| Compound | Symmetry | System | Theory | Theoretical energy band gap [eV] | experiment |
|---|---|---|---|---|---|
| Mo6GaSb | Pm-3 | - | HISS | 0.00 | - |
| orthorhombic Cu₂SiS₂Te | Imm2 | at 16 GPa | HSEsol | 1.51 | - |
| B-V₂O₅ | - | - | r2SCAN+D3(BJ) | 1.64 | V2O5 (orthorhombic Pmmn): optical gap = 2.08 eV (powder, 300 K, UV-vis diffuse reflectance) |
| CsRbSr2P2 | P4mm | on the lattice of CsRbSr2As2 | LC-ωPBE | 5.99 | - |